InFeO3 (R3c), no spin; PBE+U (remark: doubtful: it includes the strain energy of another functional's geometry); total energy with respect to the ferromagnetically initialised solution 1487 meV per Fe atom
SrPtSb (P-6m2); PBEsol (remark: without LO-TO splitting); top zone-centre optical mode 192 cm⁻¹
SbBN2 (P-6m2); r²SCAN+rVV10; density of states within about 0.4 eV of the Fermi energy 0.197 states/eV per atom
YScAlN3 (Imm2), +3.6% uniaxial strain along [001]; LDA (remark: doubtful: the gap is so narrow that the bands may be inverted); m_e* 0.29 m_0
Nb (Fm-3m); PET-OMat-S (machine-learned potential); V/N 18.9 Å³/atom; vs measured: Nb (Im-3m): volume 18.07 Å³/atom (diffraction)
Zr2CSn MAX phase (P63/mmc), (0001) in-plane biaxial strain of +0.75%; revTPSS; density of states within about 0.2 eV of the Fermi energy 0.389 states/eV per atom
Fe3MnPtNi (P4mm); PBEsol (remark: doubtful); net magnetization 1.01 Bohr magnetons per atom
KTaO3 (Pm-3m), +2.4% biaxial strain in the (111) plane, other dimensions held; PBEsol (remark: doubtful; without LO-TO splitting); top zone-centre optical mode 482 cm⁻¹; vs measured: unstrained KTaO3 (Pm-3m): highest zone-centre phonon 543 cm⁻¹ (powder, 300 K, infrared reflectivity)
yttrium orthoaluminate (YAlO3) (R-3), (0001) in-plane biaxial strain of +1%; PBEsol; lattice parameter a 5.258 Å; c-axis lattice parameter 14.20 Å; mass density 4.803 g/cc; ⟨d_NN⟩ 1.978 Å; d_min(O–first shell) 1.928 Å; largest O–ligand distance in the first coordination shell 2.179 Å; vs measured: unstrained YAlO3 (orthorhombic perovskite, Pnma): density 5.35 g/cm³
LiInSe2 (P3m1); PBEsol; ΔE_f -0.77 eV atom⁻¹
NbTa2TiC4 (C2/m); PET-MAD-S 1.6 (machine-learned potential); wavenumber of the lowest-lying optical phonon at the Brillouin zone centre (negative if imaginary) 105.2 cm⁻¹
Sn3S4Se2, isolated sheet; PBE (remark: doubtful); electron affinity (EA) 5.02 eV
GaIn2ScO6 (P-6m2); PBEsol; theoretical E_g (direct) 1.754 eV
face-centered cubic ruthenium; optB88-vdW; compression modulus 304 GPa; vs measured: Ru (hcp, P63/mmc): bulk modulus 320.8 GPa
Hg6TaMg (P-6m2); PET-OMat-S (machine-learned potential); elastic constant C44 15.01 GPa; ν_VRH 0.390; polycrystalline longitudinal elastic wave velocity v_l 2.512 km/s; S-wave velocity of the polycrystalline material 1.068 km/s; elastic-constant Debye temperature T_D 129.2 K
Mo2K3OBr10 (I4/mmm); PBEsol; net magnetization 0.19 Bohr magnetons per atom
Zr3HfO8 (Pmmm); PBE; lattice parameter a 3.611 Å; length of lattice vector b 5.107 Å; c-axis lattice parameter 7.222 Å; mass density 7.234 g/cc; ⟨d_NN⟩ 2.205 Å
GaIn3Te2Se2 (P3m1); PET-OMAD-S+D3(BJ) (machine-learned potential); wavenumber of the lowest-lying optical phonon at the Brillouin zone centre (negative if imaginary) 21.94 cm⁻¹
PdFeAsCl (Pmm2), with the lattice vectors of FeNiAsCl; rev-vdW-DF2; density of states within about 0.2 eV of the Fermi energy 0.652 states/eV per atom; mean carrier speed at the Fermi energy 2.476 10⁵ m/s; degree of spin polarisation around E_F -28.26 %; maximum atom-resolved spin moment 2.705 Bohr magnetons
PbSrTl2I6 (C2/m), under biaxial strain of -4.5% in the (001) plane, other dimensions fixed; PET-MAD-S 1.6 (machine-learned potential); total energy per atom referenced to zero strain 22.87 meV/atom; half-trace of the in-plane stress tensor (compression negative) -2.138 GPa
AlBN2 (P-6m2); rev-vdW-DF2; ΔE_f -0.55 eV atom⁻¹
Sn2TiS3Se3 (P3m1); SevenNet-l3i5+D3(BJ) (machine-learned potential); polycrystalline shear modulus in the Voigt-Reuss-Hill approximation 19.59 GPa; E_VRH 49.96 GPa; elastic constant C11 109.9 GPa; elastic constant C12 39.61 GPa; elastic constant C13 15.85 GPa; elastic constant C33 34.40 GPa
Hf4S5Se3, isolated sheet; PBEsol; electron affinity (EA) 5.11 eV
NaInO (P4/mmm); PBEsol+SOC (remark: doubtful); mean carrier speed at the Fermi energy 5.863 10⁵ m/s